cubic InF3 (space group Pm-3m), under biaxial strain of -3.6% in the (001) plane; GW (G0W0@PBE); computed bandgap 8.1 eV [experiment: unstrained InF3 (R-3c): band gap 8.2 eV]
Tl5RbCl5Br (space group Pmmm); PW91; computed bandgap 2.6 eV
cubic ordered Sn0.125Si0.875 (space group P-43m); PET-OMat-S (machine-learned potential); bulk modulus B 78 GPa
Ga3AlP4 (space group Cm); rVV10; CBM effective mass 0.12 m₀
cubic AlAs, +2% (111) biaxial strain, out-of-plane dimension fixed; DFT (PBE); E_strained − E_unstrained 9.349 meV atom⁻¹; direction-averaged in-plane stress σip (positive for tension) 3.059 GPa
δ-WN (space group P-6m2), uniaxial strain ε = -0.8% along [1-100]; DFT (PBE); volume per atom 10 Å³ per atom [experiment: unstrained WN (P-6m2): volume 10.23 Å³/atom (diffraction)]
hexagonal NbMoS4 (space group P-6m2); GFN1-xTB (tight binding); volume per atom 17 Å³ per atom
AlAg (space group C2/m), -0.5% biaxial strain in the (100) plane; DFT (PBE); electronic DOS in a window of about ±0.2 eV centered on the Fermi energy 0.367 states/eV per atom; mean carrier speed at the Fermi energy 9.302 10⁵ m/s; E_strained − E_unstrained 0.192 meV atom⁻¹; direction-averaged in-plane stress σip (positive for tension) -0.417 GPa
tetragonal HfSiO4 (space group I4_1md), external pressure of 5 GPa; r2SCAN meta-GGA; volume per atom 10 Å³ per atom [experiment: HfSiO4 (I41/amd) at ambient pressure: volume 10.73 Å³/atom (diffraction)]
tetragonal Li2CuS2 (space group I-4); DFT (PBE); E − E(P-4m2 order, 67% unlike pairs) 38.86 meV atom⁻¹
LaAsP2 (space group C2/m), +1.5% biaxial strain in the (010) plane; DFT (PBEsol); unit cell dimension a 9.217 Å; b-axis lattice constant 7.201 Å; c-axis length 5.465 Å; calculated density 5.463 g/cc; mean distance to the closest neighbouring atom 2.504 Å; shortest P–X distance (X in the first shell) 2.292 Å
rutile SnO2; RPBE; min. optical phonon freq. at Γ (imag. as negative) 114.1 cm⁻¹
orthorhombic Fe2CoNi (space group Pmmm), under biaxial strain of -1% in the (001) plane; DFT-LDA; volume per atom 10 Å³ per atom
orthorhombic TiGeO4 (space group Cmmm); CHGNet 0.3.0 (machine-learned potential); volume per atom 10 Å³ per atom
rock-salt ZrN (space group Fm-3m); SevenNet-0 (machine-learned potential); volume per atom 12 Å³ per atom [experiment: volume 11.99 Å³/atom (diffraction)]
cubic AlCNi3 (space group Pm-3m); DFT (PBE); volume per atom 11 Å³ per atom